* Zr6C4NO (C2/m, no. 12): HISS cell volume per atom 12.5 A^3/atom
* Pt5Ge (C2/m, no. 12): r²SCAN+SOC (remark: doubtful: it includes the strain energy of another functional's geometry) ΔE_f -0.17 eV atom⁻¹
* Mn2Te3(10-11) (P6_3/mcm, no. 193), 8.1 Å film: r2SCAN DOS within ~0.2 eV of E_F 0.324 states/eV per atom, spin polarization near the Fermi level 74.04 %, maximum spin magnetic moment on a single atom 3.900 μB
* Li2CeN2 (P-3m1): PBEsol cell volume per atom 11.8 A^3/atom
* V3C(010) (Pnma, no. 62), 6.5 Å film: PBEsol DOS within ~0.2 eV of E_F 0.933 states/eV per atom
* Hf5Ru3 (P4/mmm, no. 123), Au_Ru (site 1 of 2), 1 in 12: PBEsol DOS within ~0.4 eV of E_F 0.701 states/eV per atom
* TiNbW2N4 (Amm2, no. 38), F_N (next to 2 Nb, 1 Ti and 3 W), 1 in 12: r2SCAN unit cell dimension a 2.881 Å, lattice parameter b 5.703 Å, c lattice constant 10.11 Å, average of the 6 shortest interatomic distances from the doping site 2.286 Å, relative change in volume per atom 2.195 %
* ZrAlNb2C3 (Cm, no. 8): SOGGA11 DOS within ~0.4 eV of E_F 0.369 states/eV per atom
* Y5PtTe4(110) (I4/mmm, no. 139), 11.9 Å film: vdW-DF-cx (remark: doubtful: it includes the strain energy of another functional's geometry) γ_surf 0.72 J m⁻²
* HfTiW14 (Cmmm, no. 65), neutral V_W (site 4 of 6), 32-atom cell: HSE06 DOS within ~0.4 eV of E_F 0.469 states/eV per atom
* UCo (I2_13, no. 199): MACE-MPA-0 (machine-learned potential) cell volume per atom 15.7 A^3/atom; vs expt.: volume 16.05 Å³/atom (diffraction)
* Zn4Hg4TeSSe6 (Pm): r²SCAN+D3(BJ)+SOC (remark: doubtful: it includes the strain energy of another functional's geometry) ΔE_f -0.49 eV atom⁻¹
* MgRh3B (C2), Cd substituting for Mg, 1 in 6: HSEsol DOS within ~0.4 eV of E_F 0.499 states/eV per atom
* Ni2Mo3O8 (P6_3mc, no. 186): AM05 theoretical HOMO-LUMO energy gap ΔE_HL 0.000 eV
* UIrSi3(100) (I4mm, no. 107), 8.2 Å film: PBEsol γ_surf 1.63 J m⁻²
* Cu2HgSiSe2Te2 (C2, no. 5): r2SCAN unit cell dimension a 12.72 Å, lattice parameter b 5.967 Å, c lattice constant 5.944 Å
* TiSe2(001) (Fd-3m, no. 227), 7.5 Å film: r²SCAN+SOC theoretical electronic band gap 0.00 eV; vs expt.: bulk TiSe2 (1T, normal state (1x1x1), P-3m1): band gap 0.07 eV (300 K, earlier equilibrium experiments)
* Sn5S8Se2 (C2/m, no. 12): r²SCAN+D3(BJ)-ATM cell volume per atom 23.9 A^3/atom
* Ti2Co3Ge(10-10) (P6_3/mmc, no. 194), 4.2 Å film: HSE06 vacuum work function 4.16 eV
* HfZr3SeTe7 (Pm, no. 6), Bi_Te (site 5 of 7), 1 in 14: HISS DOS within ~0.4 eV of E_F 0.159 states/eV per atom
* Sr2AuSb (Fm-3m, no. 225): PBEsol cell volume per atom 29.2 A^3/atom
* LaSe2 (C2/m, no. 12), As_Se (next to 4 La and 1 Se), 1 in 16: PBEsol+D3(BJ) (remark: doubtful: it includes the strain energy of another functional's geometry) substitution energy E_sub 1.84 eV
* C15 TaCr2, Cd_Ta, 1 in 8: PET-OMat-S (machine-learned potential) substitution energy E_sub 1.85 eV
* Ba2CuGe3 (Fmmm), neutral Ba vacancy (next to 2 Cu and 10 Ge), 24-atom cell: r2SCAN mean radial shift ⟨Δr⟩ of the defect's first neighbours (negative if inward) 0.036 Å, greatest distance moved by any host atom 0.121 Å